Ag16Hg7Sn8TaSe32 (Cm, No. 8) was studied in r2SCAN+rVV10, where its maximum local magnetic moment equals 0.21 Bohr magnetons, its Js equals 0.00 T and its energy of the lowest non-ferromagnetic order relative to the ferromagnetic state equals -10 meV per magnetic atom.
Within DFT (r2SCAN), Cu2NiMn3O8 (R-3m, No. 166) is found to have a maximum local magnetic moment of 2.68 Bohr magnetons, a Js of 0.58 T and an energy of the lowest non-ferromagnetic order relative to the ferromagnetic state of -39 meV per magnetic atom. As measured, CuNi0.5Mn1.5O4 (alloy, spinel) has a saturation moment per atom of 0.45 μB (4.2 K).
Mn2Ge3O8 (P4332, No. 212) was studied in r2SCAN+U, where its maximum local magnetic moment equals 4.06 Bohr magnetons, its Js equals 0.00 T and its energy of the lowest non-ferromagnetic order relative to the ferromagnetic state equals -27 meV per magnetic atom.
Within r2SCAN+U, Sr3NiV12O32 (Cm, No. 8) (remark: the magnetic order is undecided) is found to have a maximum local magnetic moment of 1.73 Bohr magnetons, a Js of 0.04 T and an energy of the lowest non-ferromagnetic order relative to the ferromagnetic state of -2 meV per magnetic atom.
Within DFT (r2SCAN), Ca3BiMn4O12 (Pm) is found to have a maximum local magnetic moment of 2.74 Bohr magnetons, a Js of 0.71 T, a magnitude of the spin polarisation of the Fermi-level density of states of 100 % and an energy of the lowest non-ferromagnetic order relative to the ferromagnetic state of 5 meV per magnetic atom.
CeMn2Ge4O12 (P4/nbm) was studied in r2SCAN+U, where its maximum local magnetic moment equals 4.21 Bohr magnetons, its Js equals 0.00 T and its energy of the lowest non-ferromagnetic order relative to the ferromagnetic state equals -2 meV per magnetic atom.
TiMnSb (P4/nmm, No. 129) was studied in DFT (r2SCAN), where its maximum local magnetic moment equals 3.53 Bohr magnetons, its Js equals 0.00 T, its magnitude of the spin polarisation of the Fermi-level density of states equals 0.00 % and its energy of the lowest non-ferromagnetic order relative to the ferromagnetic state equals -22 meV per magnetic atom.
Within hybrid DFT (HSE06), Cr4Sn3Ru(PO4)8 (Cm) (remark: the magnetic order is undecided) is found to have a maximum local magnetic moment of 3.11 Bohr magnetons, a Js of 0.29 T and an energy of the lowest non-ferromagnetic order relative to the ferromagnetic state of 0.0 meV per magnetic atom.
Within r2SCAN+U, Mn3SiO4F2 (Pnma, No. 62) is found to have a maximum local magnetic moment of 4.22 Bohr magnetons, a Js of 0.00 T and an energy of the lowest non-ferromagnetic order relative to the ferromagnetic state of -23 meV per magnetic atom.
Within DFT (r2SCAN), Ti3InB (Pm-3m, No. 221) is found to have a maximum local magnetic moment of 0.20 Bohr magnetons, a Js of 0.00 T, a magnitude of the spin polarisation of the Fermi-level density of states of 0.00 % and an energy of the lowest non-ferromagnetic order relative to the ferromagnetic state of -7 meV per magnetic atom.
Within DFT (r2SCAN), Fe14CoGe (Cmmm, No. 65) is found to have a maximum local magnetic moment of 2.82 Bohr magnetons, a Js of 2.39 T, a magnitude of the spin polarisation of the Fermi-level density of states of 39 % and an energy of the lowest non-ferromagnetic order relative to the ferromagnetic state of 98 meV per magnetic atom.
Within DFT (r2SCAN), UAuGa5 (P4/mmm, No. 123) is found to have a maximum local magnetic moment of 2.12 Bohr magnetons, a Js of 0.20 T, a magnitude of the spin polarisation of the Fermi-level density of states of 11 % and an energy of the lowest non-ferromagnetic order relative to the ferromagnetic state of 10 meV per magnetic atom.
Within DFT (r2SCAN), MgFeGaO4 (Imma, No. 74) is found to have a maximum local magnetic moment of 3.95 Bohr magnetons, a Js of 0.00 T and an energy of the lowest non-ferromagnetic order relative to the ferromagnetic state of -16 meV per magnetic atom.
Sr6Rh5O15 (R32, No. 155) was studied in DFT (r2SCAN), where its maximum local magnetic moment equals 0.49 Bohr magnetons and its Js equals 0.00 T.
Ti5Al2Sn (I4/mmm, No. 139) was studied in DFT (r2SCAN) (remark: the magnetic order is undecided), where its maximum local magnetic moment equals 0.37 Bohr magnetons, its Js equals 0.00 T, its magnitude of the spin polarisation of the Fermi-level density of states equals 0.00 % and its energy of the lowest non-ferromagnetic order relative to the ferromagnetic state equals -3 meV per magnetic atom.
Within DFT (r2SCAN), Ba5ZnIr4O18 (P1, No. 1) is found to have a maximum local magnetic moment of 0.97 Bohr magnetons and a Js of 0.00 T.
NiMo17N36 (R3m, No. 160) was studied in DFT (r2SCAN), where its maximum local magnetic moment equals 1.50 Bohr magnetons, its Js equals 0.00 T and its energy of the lowest non-ferromagnetic order relative to the ferromagnetic state equals -4 meV per magnetic atom.
Within DFT (r2SCAN), Fe4Co (C2/m, No. 12) is found to have a maximum local magnetic moment of 2.89 Bohr magnetons, a Js of 2.51 T, a magnitude of the spin polarisation of the Fermi-level density of states of 47 % and an energy of the lowest non-ferromagnetic order relative to the ferromagnetic state of 155 meV per magnetic atom.
Na2CrF4 (P21/c, No. 14) was studied in r2SCAN+U (remark: the magnetic order is undecided), where its maximum local magnetic moment equals 3.09 Bohr magnetons, its Js equals 0.53 T and its energy of the lowest non-ferromagnetic order relative to the ferromagnetic state equals 1 meV per magnetic atom.
Within r2SCAN+U, YCr(BO3)2 (R-3, No. 148) (remark: the magnetic order is undecided) is found to have a maximum local magnetic moment of 2.48 Bohr magnetons, a Js of 0.34 T and an energy of the lowest non-ferromagnetic order relative to the ferromagnetic state of 0.0 meV per magnetic atom.
TiAg3 (Pmmn) was studied in DFT (r2SCAN), where its maximum local magnetic moment equals 0.98 Bohr magnetons, its Js equals 0.00 T, its magnitude of the spin polarisation of the Fermi-level density of states equals 0.00 % and its energy of the lowest non-ferromagnetic order relative to the ferromagnetic state equals -49 meV per magnetic atom.
Ag7CuCr8Hf8S32 (Fmm2, No. 42) was studied in DFT (r2SCAN), where its maximum local magnetic moment equals 2.79 Bohr magnetons, its Js equals 0.00 T and its energy of the lowest non-ferromagnetic order relative to the ferromagnetic state equals -9 meV per magnetic atom.
Sc4C2S (Cmcm, No. 63) was studied in r2SCAN+rVV10, where its maximum local magnetic moment equals 0.13 Bohr magnetons, its Js equals 0.00 T, its magnitude of the spin polarisation of the Fermi-level density of states equals 0.00 % and its energy of the lowest non-ferromagnetic order relative to the ferromagnetic state equals -24 meV per magnetic atom.
Within DFT (r2SCAN), Sn7Ge16RuO48 (P1, No. 1) (remark: the magnetic order is undecided) is found to have a maximum local magnetic moment of 1.06 Bohr magnetons, a Js of 0.02 T and an energy of the lowest non-ferromagnetic order relative to the ferromagnetic state of 0.0 meV per magnetic atom.
Within DFT (r2SCAN), Na5GdMo4O16 (I41/a, No. 88) (remark: the magnetic order is undecided) is found to have a maximum local magnetic moment of 6.89 Bohr magnetons, a Js of 0.22 T and an energy of the lowest non-ferromagnetic order relative to the ferromagnetic state of 0.0 meV per magnetic atom.
CaV4O8 (C2/m) was studied in r2SCAN+U (remark: the magnetic order is undecided), where its maximum local magnetic moment equals 1.43 Bohr magnetons, its Js equals 0.42 T and its energy of the lowest non-ferromagnetic order relative to the ferromagnetic state equals 0.0 meV per magnetic atom.
ScHf (P-6m2, No. 187) was studied in DFT (r2SCAN) (remark: the magnetic order is undecided), where its maximum local magnetic moment equals 0.11 Bohr magnetons, its Js equals 0.05 T, its magnitude of the spin polarisation of the Fermi-level density of states equals 1 % and its energy of the lowest non-ferromagnetic order relative to the ferromagnetic state equals 2 meV per magnetic atom.
LiGe2VO6 (C2/c, No. 15) was studied in r2SCAN+U, where its maximum local magnetic moment equals 1.48 Bohr magnetons, its Js equals 0.00 T and its energy of the lowest non-ferromagnetic order relative to the ferromagnetic state equals -7 meV per magnetic atom. In experiments on LiGe2VO6 (monoclinic pyroxene, antiferromagnetic, P21/c), the ordered moment is 1.14 μB (powder, for V, neutron scattering).
Within DFT (r2SCAN), Ti5Zn2Al (I4/mmm, No. 139) (remark: the magnetic order is undecided) is found to have a maximum local magnetic moment of 0.57 Bohr magnetons, a Js of 0.21 T and a magnitude of the spin polarisation of the Fermi-level density of states of 1 %.
Ba24Ge7MoO40 (I-4m2) was studied in r2SCANh (remark: the magnetic order is undecided), where its maximum local magnetic moment equals 0.85 Bohr magnetons and its Js equals 0.02 T.
Co2MnAl (P4/mmm, No. 123) was studied in DFT (r2SCAN), where its maximum local magnetic moment equals 3.17 Bohr magnetons, its Js equals 0.00 T, its magnitude of the spin polarisation of the Fermi-level density of states equals 0.00 % and its energy of the lowest non-ferromagnetic order relative to the ferromagnetic state equals -24 meV per magnetic atom. Experiment gives Co2MnAl (Fm-3m) a saturation magnetisation of 0.988 T (bulk).
Fe3GaB (C2/m, No. 12) was studied in DFT (r2SCAN), where its maximum local magnetic moment equals 2.71 Bohr magnetons, its Js equals 0.00 T, its magnitude of the spin polarisation of the Fermi-level density of states equals 0.00 % and its energy of the lowest non-ferromagnetic order relative to the ferromagnetic state equals -11 meV per magnetic atom.